trigonal Mo₂Rh₃ (space group P-3m1), at 5 GPa by CHGNet 0.3.0 (machine-learned potential) → cell volume per atom 15 Å³ per atom
ZrO2 (space group P42/nmc), +2.4% biaxial strain in the (001) plane by rigid-ion Morse (force field) (remark: doubtful) → strain energy per atom 28.05 meV per atom, direction-averaged in-plane stress σip (positive for tension) 16.29 GPa
α-quartz silica (space group P3₂21), (0001) plane strained biaxially by +1%, remaining dimensions unchanged by HSE06 hybrid DFT → theoretical bandgap 7.6 eV [observed: unstrained SiO2 (quartz, P3121): band gap = 9.0 eV (approximate)]
tetragonal CuGe₂Zn₃O₆ (space group P4mm), fixed CuGe₂Sn₃O₆ cell by rSCAN (remark: doubtful) → mean density of states in a window of roughly ±0.4 eV centred on EF 0.136 states/eV per atom
cubic CoPt (space group Pm-3m) by EAM (force field) → cell volume per atom 12 Å³ per atom [observed: CoPt (P4/mmm): volume = 13.34 Å³/atom (diffraction)]
orthorhombic ordered SrZr₀.₅Ti₀.₅O₃ (space group Pmm2), at 4 GPa by r2SCAN meta-GGA → cell volume per atom 13 Å³ per atom
orthorhombic AuCuSn₈ (space group C222), uniaxial strain ε = -1% along [100] by GGA-PBEsol (remark: doubtful: the k-mesh, or the interpolation on it, may be too coarse) → cell volume per atom 24 Å³ per atom
spinel cobalt gallate by GGA-PBE → lattice constant a 8.448 angstrom, mass per unit volume 5.781 g/cc, mean distance to the closest neighbouring atom 2.000 angstrom [observed: a = 8.307 Å (spinel)]
trigonal Al₆P₅As (space group P3m1) by HSE06@PBE → theoretical minimum direct band gap 2.732 eV
2H-WSe2 (space group P63/mmc), +1% uniaxial strain along [11-20] by DFT-LDA → theoretical minimum direct band gap 1.499 eV [observed: unstrained WSe2 (2H, P63/mmc): smallest direct gap = 1.73 eV]
orthorhombic FeCoNi₂ (space group Pmma), under biaxial strain of +0.8% in the (001) plane by EAM (force field) → cell volume per atom 11 Å³ per atom
tetragonal ordered Ta₀.₅Nb₀.₅Se₄ (space group P422) by revPBE → ΔEf -0.5 eV/atom
Tb3Fe2Cd (space group Fd-3m) by GGA-PBE → ΔEf 0.1 eV/atom
ScGaN2 (space group P4/mmm) by GGA-PBEsol → cell volume per atom 10 Å³ per atom
hexagonal W₃TaSe₆Te₂ (space group P-6m2) by rev-vdW-DF2 → mass per unit volume 9.189 g/cc, mean distance to the closest neighbouring atom 2.595 angstrom, lattice constant a 3.398 angstrom, lattice constant c 26.41 angstrom, Ta-site bond length averaged over the 6 nearest neighbours 2.595 angstrom
wurtzite ZnS (space group P63mc), +2.25% uniaxial strain along [0001], other dimensions held by GW (G₀W₀@PBEsol) → theoretical bandgap 3.2 eV [observed: unstrained ZnS (2H, P63mc): band gap = 3.91 eV (2 K, gap at Gamma)]